First-principles data

crystal & space group & case & functional & remark & result & expt. \\
\hline
CdTe & - & - & PBE & - & volume 35.9 Å³/atom & volume = 34.01 Å³/atom (diffraction) \\
Nb4V2C3 & C2/m & - & MACE-MPA-0 (machine-learned potential) & - & lowest optical phonon at the zone centre (negative if imaginary) 131.5 cm⁻¹ & - \\
Bi3SbTe6 & Pm & - & PBE+D3(BJ) & - & volume 33.2 Å³/atom & - \\
CdZnTe2 & P3m1 & (11-20) surface plane, 4.5 Å film & PBE & - & electron affinity 3.21 eV & - \\
Sn2Si3Ge5 & C2 & - & PBEsol & doubtful & mean electron effective mass 0.12 m_e & - \\
MgZnO2 & P4/mmm & - & PBEsol & doubtful: it includes the strain energy of another functional's geometry & energy of mixing from MgO and ZnO in the Fm-3m structure -9.726 meV/atom & - \\
Mg2Zn3O5 & R-3m & Cu_Zn defect (site 2 of 2), 1 in 12 & PBE & - & calculated widest gap near the Fermi level 0.328 eV; calculated gap between filled and empty levels 0.328 eV & Zn0.6Mg0.4O (alloy, wurtzite, P63mc): optical gap = 4.35 eV (film, 298 K, direct-gap plot, excitonic edge, barrier layer, optical transmittance) \\
rutile-type VF2 & - & - & PBE+U & - & net magnetic moment 1.00 μB/atom & - \\
LaTaN2O & Fmmm & (110) surface, 11.2 Å film & PBEsol & - & mean distance to the nearest neighbour 2.061 Å; distance between the film's outermost nuclei 10.27 Å; shortest distance between two atoms 1.869 Å & - \\
CoFe & C2/m & (100) surface, 16.9 Å film & PBE & - & work function 4.04 eV & - \\
LiHS & Pmc21 & P_S defect (site 1 of 2), 1 in 8 & vdW-DF & - & net spin moment of the cell 1 μB; largest spin moment on one atom 0.686 μB & - \\
MoGeSi & I4mm & Sb_Ge defect, 1 in 9 & PBE & doubtful: it includes the strain energy of another functional's geometry & substitution energy 1.26 eV & - \\
Na3AuS2 & R-3c & - & HSE06 & - & calculated widest gap near the Fermi level 3.541 eV; calculated gap between filled and empty levels 3.541 eV & - \\
TaMoS3Se & P3m1 & S_Ta⁰ defect, 24-atom cell & rev-vdW-DF2 & - & mean outward shift of the defect site's first shell of neighbours 0.105 Å; largest shift of a host atom 0.260 Å & - \\
PtCu3 & Pmmm & (110) surface, 4.3 Å film & PBEsol & - & work function 5.20 eV & - \\
CdHgZn3S5 & R3m & (11-20) surface plane, 3.9 Å film & PBEsol & - & calculated band gap 2.27 eV & - \\
KNaSb2O6 & R3 & - & PBEsol & - & mean electron effective mass 0.41 m_e & - \\
In4GaSb5 & I-4 & In_Sb⁰ defect (next to 4 In), 30-atom cell, from the pure elements & PBE & - & formation energy 1.41 eV & - \\
Ta2NbSi6 & C222 & - & LDA & - & density of states within about 0.2 eV of the Fermi level 0.373 states/eV per atom & - \\
SrZrO3 & Pnma & (001) surface plane, 5.8 Å film & r²SCAN & - & electron affinity 1.67 eV & - \\
HfZr2N3 & I4/mmm & C substituting for N (next to 4 Hf and 2 Zr), 6.67% C & r²SCAN & - & lattice constant a 3.230 Å; lattice constant c 13.74 Å; mean distance from the doped site to its 6 nearest neighbours 2.281 Å; change in volume per atom 0.526 % & - \\
MgZn2O3 & P31m & - & PBE & - & calculated band gap 1.56 eV & MgZn2O3 (alloy, P63mc): band gap = 3.99 eV (film, optical transmission) \\
Au & Im-3m & - & MACE-MPA-0 (machine-learned potential) & - & volume 18.2 Å³/atom & Au (Fm-3m): volume = 16.96 Å³/atom (diffraction) \\
InGa4As5 & Imm2 & (100) surface plane, 6.2 Å film & PBE & - & ionization energy 5.00 eV & - \\